Simulation summary

Cu2MnSn (space group No. 225), spins parallel by r2SCAN => volume 14.9 Å³ per atom [expt.: Cu2MnSn (Fm-3m): volume = 14.72 Å³/atom (diffraction)]
C22H2F10O2Se3 (space group P-1) by rVV10 (remark: doubtful) => hole mass (harmonic mean over directions) 6.810 m_e
Ag3CuRu2 (space group No. 38), +1.5% biaxial strain in the (001) plane by r2SCAN => net moment 0.66 μB per atom
Ga2O6BrCl (space group No. 160) by r2SCAN => calculated band gap 3.06 eV